First-principles data

## Be₂O₇SiY₂ (P-42₁m)
DFT-LDA results
formation energy per atom: -3.5 eV per atom

## GeSe₆Si₂ (Fdd2)
a learned potential, on slabs that it relaxed and DFT didn't results
⟨γ⟩_Wulff (MLIP-relaxed slabs, not DFT-relaxed): 0.40 J m⁻²
Wulff area fraction of the main facet family from slabs relaxed with a machine-learning potential but not with DFT: 42 %
Wulff shape flatness (MLIP-relaxed slabs, no DFT relaxation): 1.32
equilibrium crystal shape (ECS) elongation from MLFF-relaxed slabs without DFT relaxation: 1.19
equilibrium morphology sphericity (slabs optimised by ML potential, not by DFT): 0.92

## Ti2AuAl (I4/mmm), (213) surface
r2SCAN meta-GGA results
specific surface energy: 1.9 J m⁻²

## BaGe₂Li₂Mg₂(0001) surface (R-3m)
r²SCAN+rVV10 results
specific surface energy: 0.8 J m⁻²

## Cu₂GeO₃ (Cc), O-site N
the study of a defect (r²SCAN, against HSE06's band edges) results
impurity formation energy for a Fermi level at the center of the band gap: 1.76 eV

## La3AcO4Cl4 (Pmm2)
PBEsol ΔSCF, scaled to measurement results
estimated E_abs (Ce³⁺, lowest 4f→5d): 3.96 eV

## Bi₂₄RhS₄₈Sb₇ (P1)
r²SCAN+rVV10 results
magnetization M: 0.0 μ_B/atom

## indium orthoniobate (C2/m)
G0W0 with spin-orbit coupling results
calculated VBM–CBM gap: 5.6 eV

## AlB2-type NbB2 (P6/mmm), (0001) surface, slab: large
the study of adsorption in BEEF-vdW (on RPBE's structures) results
BEEF-vdW uncertainty in the adsorption energy of CO: 0.23 eV

## La₇O₄₈SnY₂₄ (R-3)
HSE06 hybrid DFT results
density ρ: 5.33 g/cm³
formation energy ΔE_cp relative to the most competing phases: 48 meV atom⁻¹

## O₃TiTl₂ (Pnma)
r2SCAN meta-GGA results
remark: no self-trapped carrier was found
energy gain upon hole self-trapping: 0.00 eV

## Bi₃La₇N₂ (I4/mmm)
r²SCAN+rVV10 results
volume: 29 Å³/atom

## AgInS₄Zn₂ (I-4)
the study of doping limits (r²SCAN+rVV10, against HSE06's band edges) results
p-type pinning energy relative to the VBM: 0.68 eV
n-type Fermi-level pinning position below the conduction band edge: 0.485 eV

## Ga₂₄GeO₄₈Si₅ (P2/m)
r²SCANh results
formation energy per atom: -2.2 eV per atom

## BaSb₂Se₄ (P2₁/c)
r²SCAN+rVV10 results
shear modulus: 15 GPa
Young's modulus (Y): 39 GPa

## Bi₆O₁₉Sr₄ (I23), interstitial Mg atom
r2SCAN meta-GGA results
remark: with one Bi atom pushed out of its site
insertion voltage V_ins (one Mg atom added): 2.53 V
effective volume of one added magnesium atom: 6.4 Å3